compound, symmetry, case, theory, remark, electronic permittivity, experimental value
cubic barium difluoride, Fm-3m, on the r2SCAN structure, "r²SCAN with spin-orbit coupling, by independent particles and with the shift to HSE06's gap", -, 2.26, "electronic permittivity 2.12 (295 K, infrared reflectivity)"
monoclinic Bi4O9B2, P21/c, -, B3LYP, -, 4.56, -
rock-salt SrS, Fm-3m, on the r2SCAN+rVV10 structure, r²SCAN+rVV10 with independent particles and G0W0's gap, -, 3.93, electronic permittivity 4.4 (rock-salt)
1T-zirconium disulphide, -, -, PBEsol, -, 9.95, "electronic permittivity 9.23 (CdI2 type, in the basal plane, 298 K, infrared reflectance)"
rock salt barium monoselenide, -, on the r2SCAN+rVV10 structure, r²SCAN+rVV10 with independent particles and G0W0's gap, -, 4.39, electronic permittivity 4.9 (rock-salt)
orthorhombic ZnY2BaO5, Pnma, -, PBEsol, -, 4.62, -
trigonal elemental selenium, P3221, -, r2SCAN, -, 8.18, "electronic permittivity 12.8 (trigonal, along c)"
orthorhombic Sr(N3)2 (strontium diazide), Fddd, -, RPBE, -, 2.73, -
rock salt baria, Fm-3m, -, r²SCAN0, -, 3.52, electronic permittivity 4 (298 K)
Ba3Sr2Ti5O15, C2/m, -, revPBE, -, 6.55, -
wurtzite cadmium(II) selenide, -, on the r2SCAN+rVV10 structure, PBEsol, on the structure from r²SCAN+rVV10, 7.94, electronic permittivity 6.35 (wurtzite)
CdTe (cadmium(II) telluride), -, -, LDA, -, 9.29, electronic permittivity 7.21 (sphalerite)
cubic strontium titanium trioxide, -, -, BLYP, -, 6.26, electronic permittivity 5.2 (perovskite)
pyrite FeS2, Pa-3, -, B3LYP, -, 9.41, electronic permittivity 21.32 (infrared reflectivity oscillator fit)
monoclinic BaTe4O9, C2/c, -, r²SCANh, -, 3.88, -
monoclinic CuBaB2O5, C2, -, RPBE, -, 3.84, -
tetragonal CaWO4 (calcium wolframate), I41/a, on the r2SCAN+D4 structure, r2SCAN, -, 3.60, "electronic permittivity 3.75 (scheelite, along c)"
Li2MoO4, R-3, -, LDA, -, 3.03, -
Sr2CuO2Br2, I4/mmm, on the r2SCAN+D3 structure, HSE06, on the structure from r²SCAN+D3, 3.96, -
spinel CdCr2O4, Fd-3m, -, BLYP, -, 6.06, "electronic permittivity 4.6 (cubic spinel, single crystal, infrared reflectivity fit)"
monoclinic gallium sesquioxide, -, on the r2SCAN structure, PBEsol, on the structure from r²SCAN, 4.16, electronic permittivity 3.57 (β)
La2MgTiO6, P21/c, -, HSEsol, -, 4.51, -
tetragonal Sr2CuO2Cl2 (SCOC), I4/mmm, on the r2SCAN+D3 structure, HSE06, on the structure from r²SCAN+D3, 3.78, electronic permittivity 3.8 (quoted experimental value)
tetragonal strontium molybdate(VI), -, -, PBE0, -, 3.27, -
monoclinic neodymium dititanate, P21, -, RPBE, -, 5.28, -
monoclinic K2Mo3O10 (dipotassium trimolybdate), C2/c, -, RPBE, it relaxed far from the starting structure, 2.84, -
BiTaO4, Pnna, -, BLYP, -, 5.57, -
alpha-Al2O3, R-3c, -, BLYP, -, 3.20, "electronic permittivity 3.1 (single crystal, 300 K)"
Eu2W3O12, C2/c, -, HSE06+D3, D3 may have made this false, 3.79, -
trigonal Nb4Sr5O15, P-3c1, -, r²SCAN0, -, 4.03, -
GaN (gallium mononitride), -, on the r2SCAN structure, PBEsol, on the structure from r²SCAN, 5.90, electronic permittivity 5.35
gamma-CuBr, F-43m, -, B3LYP, -, 4.07, electronic permittivity 4